{"formula": "Cs2AgSbCl6 double perovskite", "sg": "Fm-3m", "xc": "SCAN", "volume [Å³/atom]": 30.4, "experimental value": "volume 30.32 Å³/atom (213 K, diffraction)"}
{"formula": "pyrite-type RhSe₂", "xc": "revPBE+D3", "spin moment of Rh [μB]": 0.00}
{"formula": "skutterudite LaRu₄P₁₂", "xc": "r2SCAN+D4", "elastic constant C33 [GPa]": 323, "elastic constant C44 [GPa]": 114, "elastic constant C66 [GPa]": 114}
{"formula": "NaCl-type YbSe", "xc": "r2SCAN", "elastic constant C33 [GPa]": 151, "elastic constant C44 [GPa]": 32.7, "elastic constant C66 [GPa]": 32.7}
{"formula": "spinel ZnGa₂O₄", "xc": "rVV10", "lattice constant a [Å]": 8.489, "experimental value": "a = 8.34 Å (H1_1 (spinel type), diffraction)"}
{"formula": "tetragonal Tl₂CdSnSe₄", "sg": "I4̄2m, #121", "xc": "PBEsol", "volume [Å³/atom]": 27.1}
{"formula": "cubic Nb₃Au", "sg": "Pm3̄n, #223", "xc": "r2SCAN", "energy of formation [eV/atom]": -0.13}
{"formula": "2H-GaS", "xc": "PBEsol", "lattice constant a [Å]": 3.568, "lattice constant c [Å]": 16.029, "experimental value": "a = 3.586 Å (GaS type)"}
{"formula": "PbFeO(BO3)", "sg": "Pnma", "xc": "optB86b-vdW", "lattice constant a [Å]": 6.565, "lattice constant b [Å]": 5.927, "lattice constant c [Å]": 8.793, "experimental value": "a = 6.984, b = 5.974, c = 8.345 Å (diffraction, on the paper's own axes)"}
{"formula": "penroseite (NiSe₂)", "xc": "BEEF-vdW", "net moment [μB/atom]": 0.00}
{"formula": "monoclinic NaBa₂Cu₃S₅", "sg": "C2/m, #12", "xc": "AM05", "lattice constant a [Å]": 16.350, "lattice constant b [Å]": 5.481, "lattice constant c [Å]": 10.275, "cell angle β [degrees]": 98.43}
{"formula": "monoclinic FePS₃", "sg": "C2/m, #12", "xc": "revPBE+D3", "remark": "D3 may have made this false", "highest phonon at Γ with LO-TO splitting [cm⁻¹]": 575}